Simulation summary

1. Sc3Y2N5 (space group R-3m): PET-OMat-S (machine-learned potential) (remark: without LO-TO splitting) maximum zone-center phonon frequency (no LO-TO splitting) 594 cm^-1
2. hexagonal Cu2H2Th (space group #191): r2SCAN (remark: without LO-TO splitting) maximum zone-center phonon frequency (no LO-TO splitting) 996 cm^-1
3. Bi2GeTe4, ultrathin sheet: PBEsol (remark: without LO-TO splitting) maximum zone-center phonon frequency (no LO-TO splitting) 178 cm^-1
4. LaLuO3 (space group R-3c): SevenNet-0+D3(BJ) (machine-learned potential) (remark: without LO-TO splitting) maximum zone-center phonon frequency (no LO-TO splitting) 650 cm^-1
5. zinc-blende GaP (space group F-43m), on the lattice of AlP: PBE (remark: without LO-TO splitting) maximum zone-center phonon frequency (no LO-TO splitting) 344 cm^-1 [measured: unstrained GaP (zinc blende, F-43m): highest zone-centre phonon = 367 cm⁻¹ (Raman spectroscopy)]
6. rhombohedral STeZn2 (space group #160), +1.6% biaxial strain parallel to (0001): PBEsol (remark: without LO-TO splitting) maximum zone-center phonon frequency (no LO-TO splitting) 295 cm^-1
7. rhombohedral As2In5P3 (space group #160): PBE (remark: without LO-TO splitting) maximum zone-center phonon frequency (no LO-TO splitting) 309 cm^-1
8. rhombohedral MoN3TaW (space group #146), ε_biax = +1.5% in the (0001) plane, all other strains zero: PET-MAD-S 1.6 (machine-learned potential) (remark: without LO-TO splitting) maximum zone-center phonon frequency (no LO-TO splitting) 488 cm^-1
9. monoclinic La2LuO6Y (space group #14): MACE-MPA-0 (machine-learned potential) (remark: without LO-TO splitting) maximum zone-center phonon frequency (no LO-TO splitting) 590 cm^-1
10. orthorhombic AgAl2Au (space group #65): LDA (remark: without LO-TO splitting) maximum zone-center phonon frequency (no LO-TO splitting) 319 cm^-1
11. tetragonal GeSi7 (space group #115), ε_biax = -3% in the (001) plane, all other strains zero: Tersoff (force field) (remark: without LO-TO splitting) maximum zone-center phonon frequency (no LO-TO splitting) 573 cm^-1
12. alpha-Al3Y, -2.4% biaxial strain parallel to (0001): r2SCAN (remark: without LO-TO splitting) maximum zone-center phonon frequency (no LO-TO splitting) 331 cm^-1
13. IrRh4Al5 (space group P4/m): PET-OMat-S (machine-learned potential) (remark: without LO-TO splitting) maximum zone-center phonon frequency (no LO-TO splitting) 366 cm^-1
14. tetragonal Hf2KLaS6 (space group #123): r2SCAN (remark: without LO-TO splitting) maximum zone-center phonon frequency (no LO-TO splitting) 446 cm^-1
15. hexagonal Ca3O4Zn (space group #187): LDA (remark: without LO-TO splitting) maximum zone-center phonon frequency (no LO-TO splitting) 623 cm^-1
16. trigonal Al3NP2 (space group #156): r2SCAN+rVV10 (remark: without LO-TO splitting) maximum zone-center phonon frequency (no LO-TO splitting) 694 cm^-1
17. rock-salt InN (space group Fm-3m): LDA (remark: without LO-TO splitting) maximum zone-center phonon frequency (no LO-TO splitting) 284 cm^-1 [measured: InN (F-43m): highest zone-centre phonon = 457 cm⁻¹ (film, Raman scattering)]
18. tetragonal Al2Ca (space group #139), lattice parameters set to CaCd2 values: PBEsol (remark: without LO-TO splitting) maximum zone-center phonon frequency (no LO-TO splitting) 217 cm^-1
19. Cd3S2Se (space group P3m1): PBEsol (remark: without LO-TO splitting) maximum zone-center phonon frequency (no LO-TO splitting) 291 cm^-1
20. tetragonal HgO4PdSr2 (space group #123): SevenNet-0 (machine-learned potential) (remark: without LO-TO splitting) maximum zone-center phonon frequency (no LO-TO splitting) 645 cm^-1
21. cubic perovskite CaO3Ti: PBEsol (remark: without LO-TO splitting) maximum zone-center phonon frequency (no LO-TO splitting) 589 cm^-1
22. Mn2FeCo (space group Pmm2): MEAM (force field) (remark: without LO-TO splitting) maximum zone-center phonon frequency (no LO-TO splitting) 272 cm^-1
23. Al2NP (space group P-6m2): LDA (remark: without LO-TO splitting) maximum zone-center phonon frequency (no LO-TO splitting) 759 cm^-1
24. hexagonal LiO (space group #189): PBEsol (remark: without LO-TO splitting) maximum zone-center phonon frequency (no LO-TO splitting) 899 cm^-1 [measured: LiO (P63/mmc): highest zone-centre phonon = 790 cm⁻¹ (powder, Raman)]
25. tetragonal Ge2PbSi (space group #115): PBE (remark: without LO-TO splitting) maximum zone-center phonon frequency (no LO-TO splitting) 339 cm^-1
26. tetragonal Os2Si2Th (space group #139), uniaxial [001] strain of +3%: PBEsol (remark: without LO-TO splitting) maximum zone-center phonon frequency (no LO-TO splitting) 390 cm^-1
27. zinc blende GeSi, uniaxial [111] strain of +2%: PET-OMAD-S (machine-learned potential) (remark: without LO-TO splitting) maximum zone-center phonon frequency (no LO-TO splitting) 400 cm^-1 [measured: Si0.5Ge0.5 (diamond-type random alloy, Fd-3m): highest zone-centre phonon = 490 cm⁻¹ (film, 300 K, Raman scattering)]
28. cubic O3W, ε_biax = +1.5% in the (110) plane, all other strains zero: rVV10 (remark: without LO-TO splitting) maximum zone-center phonon frequency (no LO-TO splitting) 549 cm^-1
29. TiRu2Cu (space group P4/mmm): PET-MAD-S 1.6 (machine-learned potential) (remark: without LO-TO splitting) maximum zone-center phonon frequency (no LO-TO splitting) 242 cm^-1
30. cubic Ba2O6PbZr (space group #225), +1% biaxial strain parallel to (111): PBEsol (remark: without LO-TO splitting) maximum zone-center phonon frequency (no LO-TO splitting) 733 cm^-1
31. GaYN2 (space group P3m1): PBE (remark: without LO-TO splitting) maximum zone-center phonon frequency (no LO-TO splitting) 611 cm^-1
32. Cs2CuScI6 (space group Fm-3m): PET-MAD-S 1.6 (machine-learned potential) (remark: without LO-TO splitting) maximum zone-center phonon frequency (no LO-TO splitting) 186 cm^-1